Calculated properties

| Formula | Symmetry | System | Theory | Remark | Result | observed |
|---|---|---|---|---|---|---|
| Sc2BiFeO6 | Cm | - | HSE | - | largest on-site spin moment 4.106 Bohr magnetons | - |
| NaCl-type cerium phosphide | - | - | GGA-PBE | - | largest on-site spin moment 0.387 Bohr magnetons | ordered moment 0.81 μB (for Ce) |
| monoclinic Ca$_{2}$GdTaO$_{6}$ | No. 14 | - | PBE+U | - | largest on-site spin moment 6.840 Bohr magnetons | - |
| cubic cesium manganese fluoride | - | - | GGA-PBE | - | largest on-site spin moment 4.402 Bohr magnetons; G$_{Hill}$ 30.52 GPa; aggregate Young's modulus Y (VRH) 79.33 GPa; polycrystalline Poisson's ratio ν (Hill average) 0.299; longitudinal wave speed c$_{L}$ in a polycrystal 4.639 km s⁻¹; aggregate shear-wave velocity V$_{S}$ 2.482 km s⁻¹ | ordered moment 4.77 μB (for Mn, 10 K, neutron powder diffraction) |
| tetragonal CsTl$_{2}$FeF$_{5}$ | No. 127 | - | PBE+U | - | largest on-site spin moment 3.770 Bohr magnetons | - |
| rhombohedral SrV$_{4}$O$_{11}$ | No. 166 | - | r²SCAN | - | largest on-site spin moment 0.000 Bohr magnetons | - |
| orthorhombic La$_{3}$YV$_{4}$O$_{16}$ | No. 21 | - | r²SCAN | - | largest on-site spin moment 0.000 Bohr magnetons | - |
| tetragonal LaTiAl$_{2}$O$_{6}$ | No. 121 | pressure: 1.5 GPa | GGA-PBEsol | - | largest on-site spin moment 1.034 Bohr magnetons | - |
| β-titanium trichloride | - | - | PBE+D3(BJ) | - | largest on-site spin moment 0.138 Bohr magnetons | - |
| monoclinic Ba$_{4}$EuAl$_{2}$Si$_{7}$ | No. 12 | - | PBE+U | - | largest on-site spin moment 6.740 Bohr magnetons | - |
| LiNbO3-type InFeO$_{3}$ | No. 161 | - | HSE | not the ground state | largest on-site spin moment 4.237 Bohr magnetons | - |
| tetragonal gadolinium cuprate | No. 139 | - | WC | - | largest on-site spin moment 6.896 Bohr magnetons | - |